DFT results

When SO3 in P212121 is calculated with SCAN, the density is 2.43 g/cm³. Experiment gives SO3 (γ, Pna21) a density of 2.29 g/cm³.
We ran DFT (r2SCAN) on Li12Mo5O20(AsO4) in P1, #1 and found that its shear modulus is 18 GPa and its Young's modulus is 47 GPa.
When NiSi2 in Fm-3m is calculated with DFT (r2SCAN), the calculated band gap is 0.00 eV.
We ran r²SCAN (on a learned potential's structures, which DFT didn't relax again where its forces were small, with any size correction from that potential's own relaxations) on Ca4TiGe3O12 in R-3 (ion: Cu, by: interstitial, directions: 1) and found that its migration barrier for interstitial Cu along the easiest path is 2.08 eV.
We ran hybrid DFT (HSE06) on VTeO4Cl in P21, #4 and found that its calculated least direct gap is 3.10 eV.
When Hf2ZrN4(211) in I-42d, #122 is calculated with DFT (r2SCAN) (remark: may be polar), the surface energy is 2.15 J/m².
We ran r²SCAN+rVV10 on LiAlZr6I12 in R-3 and found that its bulk modulus is 27 GPa.
When KSc2AsS2 in P-3m1, #164 is calculated with r²SCAN+rVV10, the density is 3.38 g/cm³, the energy above competing phases is 9 meV/atom and the cohesive energy is 4.99 eV/atom.
When Hf7B10N2 in P-3m1, #164 is calculated with DFT (r2SCAN) (remark: the magnetic order is undecided), the largest atomic moment is 0.07 μB, the magnetisation is 0.02 T and the size of the spin polarisation at Fermi level is 6 %.
We ran DFT (r2SCAN) on MgFeO2 in I41/amd, #141 and found that its formation energy is -2.08 eV per atom.
We ran DFT (r2SCAN) on Tl2Sr2TiNb2O10 in Ccc2, #37 and found that its shear modulus is 27 GPa and its Young's modulus is 69 GPa.
We ran DFT (r2SCAN) on Ba3Co(CN)3 in P63/m, #176 and found that its shear modulus is 25 GPa and its Young's modulus is 66 GPa.
We ran DFT (r2SCAN) on NaTl7U2O10 in P1 and found that its net magnetic moment is 0.00 μB per atom.
We ran r²SCAN+rVV10 on SrSn2O3 in Pcca and found that its calculated band gap is 2.27 eV.
We ran DFT (r2SCAN) on the (010) surface of Co2Ge3 in C2/c and found that its surface energy is 1.09 J/m².
We ran HSEsol on LiNbO3-type magnesium metagermanate and found that its volume is 9.2 Å³ per atom. Measurements on MgGeO3 (C2/c) find a volume of 10.88 Å³/atom (293 K, diffraction).